Simulation summary

With r2SCAN+rVV10, we obtain for LiSnF3 (space group R3m) a magnetization M of 0.00 μB per atom.
With r2SCAN+rVV10, we obtain for ordered MgSnAs₀.₅P₁.₅ (space group No. 5) a magnetization M of 0.00 μB per atom.
With r²SCAN, we obtain for NaCu₄S₄ (space group No. 164) a magnetization M of 0.00 μB per atom.
With r²SCAN, we obtain for CsInS₂ (space group No. 15) a magnetization M of 0.00 μB per atom.
With r2SCAN+rVV10, we obtain for α-Bi₂O₃ (space group No. 14) a magnetization M of 0.00 μB per atom.
Calculations on Sc₃Mg₄Al (space group No. 139) with r²SCAN (remark: the magnetic order is undecided) yield a magnetization M of 0.00 μB per atom.
Calculations on RuGa₂ (space group No. 70) with r²SCAN yield a magnetization M of 0.00 μB per atom.
Calculations on ZrW₄O₁₂ (space group No. 14) with r2SCAN+rVV10 yield a magnetization M of 0.00 μB per atom.
With r2SCAN+U, we obtain for Li₂VF₄ (space group No. 74) a magnetization M of 0.00 μB per atom.
Calculations on Ag₅Hg₄P₈Cl₅ (space group No. 12) with r2SCAN+rVV10 yield a magnetization M of 0.00 μB per atom.
Experimentally, GdScGe (I4/mmm) has a net moment of 2.37 μB/atom (from the magnetisation at 70 kOe). With r²SCAN, we obtain for GdScGe (space group No. 139) a magnetization M of 2.68 μB per atom.
Calculations on HfTi₂Sn (space group No. 63) with r²SCAN yield a magnetization M of 0.00 μB per atom.
Calculations on La3Ir2O (space group C2/c) with r²SCAN yield a magnetization M of 0.00 μB per atom.
Calculations on BiInTeO6 (space group P-31c) with r²SCAN yield a magnetization M of 0.00 μB per atom.
Calculations on V₂Cu (space group No. 11) with OFR2 yield a magnetization M of 0.00 μB per atom.
With r2SCAN+rVV10, we obtain for Y₅CdTe₄ (space group No. 87) a magnetization M of 0.00 μB per atom.